## rock-salt CdS in Fm-3m, neutral S vacancy, 32-atom cell
DFT-PBEsol results
average outward relaxation of the first-neighbor shell around the defect: 0.076 Å
largest displacement magnitude among host-lattice atoms: 0.076 Å

## zinc-blende cadmium telluride
PET-OMat-S (machine-learned potential) results
polycrystalline shear modulus in the Voigt-Reuss-Hill approximation: 12.80 GPa
E_Hill: 34.14 GPa
elastic modulus C11: 44.24 GPa
elastic modulus C12: 29.27 GPa
elastic modulus C44: 18.32 GPa
isotropic Poisson ratio (VRH): 0.334
lab value: shear modulus = 14 GPa (polycrystal, 298 K), Young's modulus = 35.9 GPa (ceramic, 298 K, hot pressed), C11 = 53.51 GPa (zincblende, 298 K), C12 = 36.5 GPa (zinc blende), C44 = 20 GPa (single crystal), Poisson's ratio = 0.4

## C₆Ge₅Si in P31m
DFT-PBEsol results
electron effective mass: 0.44 m_0

## IrNiGe2 in Pmn21, (100) surface, 5.4 Å film
DFT-PBE results
⟨d_NN⟩: 2.408 Å
distance between the top and bottom atomic planes of the slab: 3.585 Å
shortest nearest-neighbor distance: 2.368 Å

## (010)-oriented C54-titanium disilicide surface, d_slab = 8.3 Å
DFT-PBEsol results
remark: doubtful: it includes the strain energy of another functional's geometry
surface formation energy: 2.13 J/m²

## GeSb₂Te₄ (GST124) in R3m, neutral missing Te atom (v_Te) (next to 3 Sb), supercell of 28 atoms
B3LYP results
remark: doubtful
calculated largest E_g near the Fermi energy: 0.675 eV
calculated highest occupied to lowest unoccupied eigenvalue gap: 0.675 eV

## LiGaSeS in Cm
PBE+D3 results
formation enthalpy: -0.96 eV per atom

## Bi₅SbTe₉ in Cm
PBE0@PBE results
calculated energy gap: 0.98 eV

## (010)-oriented La₂LiO₆Ta surface in P2₁/c, d_slab = 11.5 Å
vdW-DF-cx results
calculated smallest direct gap: 3.543 eV

## MnFePdNi in Pmm2, (110) surface, 6.4 Å film
DFT (LDA) results
magnetic moment: 1.91 μ_B/atom

## AsLiSe₂ in C2/m
DFT-r2SCAN results
formation enthalpy: -0.62 eV per atom

## Ga6PN5 in Cm
DFT-PBEsol results
B_0: 131 GPa

## YScN2 in P4/mmm, (110) surface, 11.8 Å film
DFT-r2SCAN results
E_vac − E_CBM: 2.88 eV

## Sc2SnO5 in Cmcm, (001) surface, 10.4 Å film
DFT-PBEsol results
calculated energy gap: 3.34 eV

## δ-hafnium nitride, neutral missing Hf atom (v_Hf), supercell of 54 atoms, under hafnium-rich conditions
optB88-vdW results
remark: doubtful: it includes the strain energy of another functional's geometry
formation energy: 1.58 eV

## C₂NbTa in C2/m
r2SCAN+SOC results
electronic density of states near the Fermi level (within about 0.4 eV): 0.333 states/eV per atom

## zinc-blende beryllium selenide
PET-OMAD-S (machine-learned potential) results
V/N: 16.9 Å³/atom

## PtS₂Se₄Sn₂ in Cm
PBE+D3(BJ) results
V/N: 22.8 Å³/atom

## GeO₈Si₂Sn in Cmmm, neutral Ge antisite on the Si site (Ge_Si), supercell of 24 atoms
RPBE results
calculated largest E_g near the Fermi energy: 1.876 eV
calculated highest occupied to lowest unoccupied eigenvalue gap: 1.876 eV

## ScInN2 in R-3m
DFT-PBE results
calculated largest E_g near the Fermi energy: 1.904 eV
calculated highest occupied to lowest unoccupied eigenvalue gap: 1.904 eV

## Ta3CN2 in Ama2, (010) surface, 9.1 Å film
DFT-PBE results
workfunction: 4.62 eV

## MoTe2 in P21/m, sheet, 2 layers
DFT (LDA) results
workfunction: 4.67 eV
lab value: MoTe2 (1T' (monoclinic), P21/m): work function = 4.5 eV (film, UPS)

## GaN (gallium nitride), (10-10) film, approx. thickness 8 Å, B instead of the outermost Ga
DFT (LDA) results
E_vac − E_CBM: 4.22 eV

## InN₂Y in Cmmm, C incorporated on the N sublattice (C_N) (site 3 of 4), with 6.25% carbon
DFT-PBEsol results
M_tot per cell: 0.926 μ_B
maximum spin magnetic moment on a single atom: 0.160 μ_B

## (101̄0)-oriented delafossite copper indium oxide surface, d_slab = 4.8 Å
PBE+D3 results
surface formation energy: 1.62 J/m²

## 3R-tungsten disulfide, Mo incorporated on the W sublattice (Mo_W), substituted fraction x = 1/16
PBE+D3(BJ) results
substitution energy E_sub: -0.19 eV

## (100)-oriented Ni₂Pd surface in Immm, d_slab = 6.6 Å
DFT-PBE results
⟨d_NN⟩: 2.475 Å
distance between the top and bottom atomic planes of the slab: 5.322 Å
shortest nearest-neighbor distance: 2.435 Å

## TiSe2, sheet
DFT-PBE results
remark: doubtful
workfunction: 5.34 eV

## CdMgO₄Zn₂ in Amm2
MACE-MPA-0 (machine-learned potential) results
formation enthalpy: -1.72 eV per atom

## (100)-oriented O₄SiSn surface in P4̄2₁m, d_slab = 6.8 Å
DFT-PBE results
VBM depth below vacuum: 7.66 eV

## TiSnS3Se in P3m1, neutral S-on-Sn antisite, 24-atom cell
DFT (LDA) results
calculated highest occupied to lowest unoccupied eigenvalue gap: 0.000 eV

## (010)-oriented F₄MgZn surface in Cmmm, d_slab = 13.5 Å
HSE06@PBE results
E_vac − E_CBM: 3.82 eV